Calculated properties

We ran PBE+U on Eu2Fe12Co5 in R-3m and found that its volume is 13.8 Å3/atom.
We ran HSE06@PBE on β-InSe (+1.5% biaxial strain in the (0001) plane) and found that its calculated energy band gap is 0.70 eV. As measured, InSe (P63/mmc) has a band gap of 1.34 eV (as the energy of the lowest free exciton, at 17 K, by optical absorption, on a single crystal).
When HfMoN2 in P-3m1, No. 164 (+2% biaxial strain in the (0001) plane) is calculated with DFT (LDA), the volume is 10.8 Å3/atom.
When SrMgTi2O6 in P4mm is calculated with DFT (PBEsol), the formation energy is -3.05 eV/atom.
We ran rigid-ion Morse (force field) on Ge3SiO8 in Immm, No. 71 and found that its volume is 9.1 Å3/atom.
When HfSiN2O in Cm, No. 8 is calculated with SevenNet-0 (machine-learned potential), the formation energy is -1.84 eV/atom.
When AuInS2 in P3m1, No. 156 is calculated with DFT (PBE), the density of states N(E) averaged over approximately E_F ± 0.2 eV is 0.196 states/eV per atom, the VRH shear modulus G is 7.26 GPa, the Hill-averaged Young's modulus is 19.98 GPa, the elastic tensor component C11 is 85.08 GPa, the elastic tensor component C12 is 71.13 GPa and the elastic tensor component C13 is 7.15 GPa.
When β-Mg2P2O7 in C2/m, No. 12 (-0.8% biaxial strain in the (001) plane) is calculated with MACE-MPA-0 (machine-learned potential), the volume is 10.9 Å3/atom. When unstrained Mg2P2O7 (C2/m) is measured, the volume is 10.69 Å³/atom (diffraction).